{"compound": "tetragonal V2O2Se", "space_group": "I4_1md, no. 109", "system": "at 4.5 GPa", "method": "r2SCAN meta-GGA", "volume per atom [A^3/atom]": 14}
{"compound": "orthorhombic WSi3O8", "space_group": "Cmmm, no. 65", "method": "DFT (PBE)", "volume per atom [A^3/atom]": 9}
{"compound": "NiAs-type SnIr", "system": "+4.5% uniaxial strain along [1-100]", "method": "PET-OMat-S (machine-learned potential)", "volume per atom [A^3/atom]": 20, "measured": "unstrained SnIr (P63/mmc): volume 19.05 Å³/atom (diffraction)"}
{"compound": "cubic AuAg3Mg4", "space_group": "Im-3m, no. 229", "system": "-1.5% biaxial strain in the (001) plane", "method": "DFT (PBEsol)", "remark": "doubtful: the k-mesh, or the interpolation on it, may be too coarse", "volume per atom [A^3/atom]": 17}